Computed values

[PBEsol+SOC] orthorhombic Ta3Au (Cmmm), under an applied pressure of 8 GPa: electronic density of states near the Fermi level (within about 0.2 eV) = 0.755 states/eV per atom, mean Fermi speed = 4.067 10⁵ m/s
[PET-OMat-S (machine-learned potential)] cubic Ru2NiAl (Fm-3m): average volume per atom = 13.0 A^3/atom
[DFT (PBEsol)] rhombohedral Ti2Co3Al (R-3m): K0 = 196 GPa
[DFT (r2SCAN)] tetragonal Co2TiSi2 (I4/mmm): density = 5.868 g/cm^3, average distance from each atom to its closest neighbor = 2.321 angstrom, cell parameter a = 3.627 angstrom, lattice constant c = 9.549 angstrom, average distance from the Ti site to its 16 nearest neighbors = 2.903 angstrom
[DFT (PBEsol)] tetragonal YCu2O4 (I4_1/a), ε_biax = -1.5% in the (001) plane: electronic density of states near the Fermi level (within about 0.4 eV) = 0.397 states/eV per atom, spin polarization near the Fermi level = 24.51 %, maximum local spin moment = 0.226 Bohr magnetons, E_strain = 4.528 meV atom⁻¹, average of the two in-plane principal stresses (tension taken as positive) = -4.249 GPa
[MACE-MPA-0 (machine-learned potential)] Ba2AuN (Cmcm), -1% biaxial strain in the (001) plane: average volume per atom = 28.3 A^3/atom
[DFT (PBEsol)] D019 WCo3 (P6_3/mmc), ε_biax = +1.6% in the (10-10) plane: electronic density of states near the Fermi level (within about 0.2 eV) = 0.752 states/eV per atom, spin polarization near the Fermi level = -5.46 %, maximum local spin moment = 0.356 Bohr magnetons, average of the two in-plane principal stresses (tension taken as positive) = 8.972 GPa
[DFT-LDA] URh2Si2 (Fmmm), +2.25% biaxial strain in the (110) plane: electronic density of states near the Fermi level (within about 0.4 eV) = 1.614 states/eV per atom, maximum local spin moment = 1.700 Bohr magnetons [measured: unstrained URh2Si2 (ThCr2Si2 type, I4/mmm): ordered moment 1.95 μB (for U)]
[hybrid DFT (HSE06)] tetragonal Mg2Zn3S4Se (I-4m2): computed Eg^dir = 3.595 eV
[rMS-RPBEl] CoNiCu (P3m1): electronic density of states near the Fermi level (within about 0.2 eV) = 0.885 states/eV per atom, mean Fermi speed = 3.469 10⁵ m/s, spin polarization near the Fermi level = -64.44 %, maximum local spin moment = 1.865 Bohr magnetons
[LAK] trigonal Ti3Ru4Ni2Al3 (P-3m1), P-3m1 chemical order, 67% hetero-pairs: electronic density of states near the Fermi level (within about 0.4 eV) = 0.476 states/eV per atom
[DFT (PBEsol)] tetragonal Eu2Zn7Al (P-4m2), uniaxially strained by +1% along [110] (remark: doubtful): electronic density of states near the Fermi level (within about 0.2 eV) = 1.183 states/eV per atom
[PBEsol+SOC] hexagonal BaGe2 (barium digermanide) (P6/mmm): electronic density of states near the Fermi level (within about 0.2 eV) = 0.520 states/eV per atom
[MACE-MPA-0 (machine-learned potential)] tetragonal GdHgAsO (P4/nmm): lowest zone-centre optic mode frequency (negative when imaginary) = 23.63 cm-1
[DFT (r2SCAN)] monoclinic Mo2TaNbAs6 (Cm): cell parameter a = 13.92 angstrom, unit-cell parameter b = 3.308 angstrom, lattice constant c = 10.03 angstrom, density = 8.229 g/cm^3, average distance from each atom to its closest neighbor = 2.526 angstrom, conventional unit cell angle β = 126.9 degrees
[r2SCAN+D3(BJ)] AgCdSbS4 (I-4): computed band-gap energy = 1.47 eV
[HISS+SOC] monoclinic La4IrRh3Au2 (Cm), uniaxially strained by +2.25% along [100]: computed band-gap energy = 0.00 eV
[hybrid DFT (HSE06)] cubic Hf6NiPt (Pm-3): ΔHf = -0.23 eV/atom
[DFT (r2SCAN)] RbNa2Bi (Pmmn): ΔHf = -0.50 eV/atom
[MACE-MPA-0 (machine-learned potential)] Fe5Co6Ga (Cmmm): ΔHf = -0.11 eV/atom
[DFT (r2SCAN)] orthorhombic Ca2PtAu (Amm2), uniaxially strained by +2.4% along [100]: cell parameter a = 4.584 angstrom, unit-cell parameter b = 3.917 angstrom, lattice constant c = 10.69 angstrom, density = 8.166 g/cm^3, average distance from each atom to its closest neighbor = 2.926 angstrom, distance from calcium to the closest atom in its first coordination shell = 3.012 angstrom
[OFR2] orthorhombic Ge7C (Pmm2), ε_biax = +2% in the (010) plane: electronic density of states near the Fermi level (within about 0.2 eV) = 0.069 states/eV per atom
[PET-MAD-S 1.6 (machine-learned potential)] Ta3Al2S6 (R32): C44 = 30.30 GPa, Poisson's ratio νH in the Hill approximation = 0.214, vL (polycrystal) = 4.392 km/s, S-wave velocity of the polycrystalline material = 2.648 km/s, elastic Debye temperature θD = 335.3 K
[DFT-LDA] hexagonal Nb4InSnC2 (P-6m2): computed band-gap energy = 0.00 eV
[DFT (PBEsol)] tetragonal CuCdHgGaSe4 (I-4): average volume per atom = 24.7 A^3/atom
[MACE-MPA-0 (machine-learned potential)] rhombohedral CoPd2Cu4 (R3m) (remark: without LO-TO splitting): highest phonon wavenumber at q = 0 (without LO–TO splitting) = 236 cm-1
[TASK] trigonal HfZr2SiC4 (P3m1), under an applied pressure of 5 GPa (remark: doubtful): hole effective mass (harmonic mean over directions) = 1.031 m_e
[DFT-LDA] C6H18Cr2N12 (R-3), at 2 GPa: computed band-gap energy = 1.10 eV
[DFT (r2SCAN)] tetragonal CaMgSb2 (I4/mmm) (remark: without LO-TO splitting): highest phonon wavenumber at q = 0 (without LO–TO splitting) = 289 cm-1
[DFT-LDA] bcc iron, uud spin arrangement: computed band-gap energy = 0.00 eV [measured: Fe (Im-3m): band gap 0 eV (a metal, no gap)]
[DFT-LDA] C4H12Br4FeAs (F-43m): maximum local spin moment = 3.622 Bohr magnetons
[DFT (PBEsol)] MgHf4TiNi6 (Imm2), -0.5% biaxial strain in the (001) plane: electronic density of states near the Fermi level (within about 0.4 eV) = 0.790 states/eV per atom, E_strain = 0.536 meV atom⁻¹, average of the two in-plane principal stresses (tension taken as positive) = -1.015 GPa